GAM gives MoW2Ru3Ni6 (C2/m) a volume of 12.7 Å3/atom. DFT (r2SCAN) predicts that 2H-GaP (under biaxial strain of -1.5% in the (11-20) plane) has a volume of 19.8 Å3/atom. Measurements on unstrained GaP (F-43m) find a volume of 20.24 Å³/atom (diffraction). SevenNet-l3i5+D3(BJ) (machine-learned potential) gives Mg2ZnN2 (I4/mmm) (under biaxial strain of -2.4% in the (100) plane) a volume of 11.4 Å3/atom. DFT (PBEsol) predicts that Au2CdSnSeTe3 (Cm) has a volume of 31.0 Å3/atom.